According to DFT (PBEsol), a two-dimensional crystal of TaVNb$_{2}$S$_{8}$ has a calculated VBM–CBM gap of 0.00 eV. According to PBE0, zinc-blende AlP (F-43m) has a calculated VBM–CBM gap of 3.12 eV. Experiment gives it a band gap of 2.45 eV (300 K, indirect absorption edge). At the r2SCAN meta-GGA level, Sn$_{3}$PbSe$_{2}$S$_{2}$ (P4/mmm) shows a calculated VBM–CBM gap of 0.00 eV. At the LDA (VWN) level, a (001)-oriented film of TiAu$_{2}$ (slab thickness of about 13 Å) shows a calculated VBM–CBM gap of 0.00 eV. At the PBE0@PBE level, a (010) slab of Ta$_{2}$O$_{5}$ (tantala) (Cmmm) (19.7 Å thick film) shows a calculated VBM–CBM gap of 3.46 eV. When bulk Ta2O5 (phase not stated) is measured, the band gap is 4.2 eV (300 K). At the DFT (PBEsol) level, the (010) surface of TaNbO5 (P21/m) (5.7 Å film) shows a calculated VBM–CBM gap of 2.23 eV. According to DFT (PBE), the SnSi$_{2}$Ge$_{3}$(11$\bar{2}$0) surface (P3m1) (H-terminated 6.1 Å slab) has a calculated VBM–CBM gap of 1.36 eV. According to HSE06@PBE, the In$_{2}$Al$_{3}$P$_{5}$(100) surface (Imm2) (6.0 Å thick film) has a calculated VBM–CBM gap of 1.12 eV. At the HSE06@PBE level, a two-dimensional crystal of 2H epsilon-gallium(II) selenide (3 ML) shows a calculated VBM–CBM gap of 1.92 eV. In experiments on GaSe (single tetralayer (Se-Ga-Ga-Se), P-6m2), the optical gap is 3.3 eV (monolayer, cathodoluminescence). At the RPBE level, the (001) surface of PdSe2 (Pa-3) (6.3 Å film) shows a calculated VBM–CBM gap of 0.00 eV. As measured, bulk PdSe2 (layered pentagonal, Pbca) has a band gap of 0.49 eV (300 K, photoconductor spectral response). At the BLYP level, B20 RuGe (P213) (remark: doubtful: the gap is so narrow that the bands may be crossed or inverted) shows a calculated VBM–CBM gap of 0.13 eV. When it is measured, the band gap is 0.15 eV (B20 cubic, ceramic, electrical resistivity). At the r2SCANh level, HfSnO$_{4}$ (P2$_{1}$/m) shows a calculated VBM–CBM gap of 4.49 eV. According to HSE06@PBE, Cd2ZnSeTe2 (P3m1) has a calculated VBM–CBM gap of 0.86 eV. At the DFT (PBEsol) level, Ca$_{2}$SnGe (Amm2) shows a calculated VBM–CBM gap of 0.00 eV. At the GW (G₀W₀@PBEsol) level, Al$_{2}$SbAs (P$\bar{4}$m2) shows a calculated VBM–CBM gap of 1.21 eV. At the PBE0@PBE level, BaPbSr$_{2}$Sn$_{4}$O$_{12}$ (P4/mmm) shows a calculated VBM–CBM gap of 3.74 eV.